Computed values

| Crystal | Space group | Case | Theory | Remark | Computed band gap [eV] | experimental value |
|---|---|---|---|---|---|---|
| Fe₂Sr₂BaO₆ | #139 | (101) surface, 7.6 Å film | HISS | not the ground state | 2.7 | - |
| Pb₂CaO₂Cl₂ | #12 | 2D slab, 1 layer | rVV10 | - | 3.0 | - |
| MgCd2S2Te | P3m1 | (11-20) surface, 10.6 Å film | HSE06 | - | 2.1 | - |
| VZrHfN₃ | #44 | (010) surface, 4.4 Å film | HSE06 | - | 0.0 | - |
| Rb4Hg2O | C2/m | - | PBEsol | - | 0.0 | - |
| In₄NP₂As | #8 | - | PBEsol | - | 0.0 | - |
| Ti6C5 | - | (110) film, about 9 Å thick | HISS | - | 0.0 | - |
| orthorhombic CuGeO3 | Pmma | - | SCAN+rVV10 | not the ground state | 1.2 | optical gap 3.5 eV (roughly, at an unstated temperature, from the absorption edge) |
| Y₂SrO₄ | #63 | - | HSE06 | - | 4.6 | Y2SrO4 (Pnma): band gap 6.1 eV (vacuum-ultraviolet reflectance) |
| ordered Zr₀.₅Ti₀.₅PtSi | #26 | (010) surface, 14.9 Å film | r2SCAN | - | 0.0 | - |
| CoCuPt2NiAl5 | Amm2 | - | LDA | - | 0.0 | - |
| Sn₄Cu₃Au | #164 | - | r2SCAN | - | 0.0 | - |
| Au2Cu3InSn6 | P-3m1 | (10-10) surface, 3.7 Å film | HSE12 | - | 0.0 | - |
| Co₅Ru₂ | - | (0001)-oriented film, about 14 Å thick ({111} on the underlying cubic axes), with Ir for the outermost Ru | HISS | - | 0.0 | - |
| TaGe₂ | #180 | (112̄0) surface, 4.1 Å film | HSE06 | - | 0.0 | bulk TaGe2 (C40, P6222): band gap 0 eV (a metal, no gap) |
| Ba2SnGeO6 | P21 | - | HSE06 | - | 4.5 | - |
| Mo₅Nb₄Ti | #123 | (110) surface, 4.5 Å film | PBEsol | - | 0.0 | - |
| Cr₄N | #43 | (010) surface, 6.9 Å film | HSE06 | - | 0.0 | - |
| NiCoSi₂ | #26 | (010) surface, 17.3 Å film | PBEsol | - | 0.0 | - |
| Zr4C2TeSe | P-6m2 | - | HSEsol | - | 0.0 | - |
| Cr₂W₈Nb₃TiTa₂ | #6 | - | HISS+SOC | - | 0.0 | - |
| ZnNi₂Sc | #123 | (110) surface, 6.6 Å film | PBEsol | - | 0.0 | - |
| Ir₈Ru | - | (110)-oriented film, about 12 Å thick ({100} on the underlying cubic axes), with Ni for the outermost Ir | HSE06 | - | 0.0 | - |
| SnSrRb₂Te₄ | #121 | (001) surface, 8.0 Å film | PBEsol+D3(BJ) | - | 1.1 | - |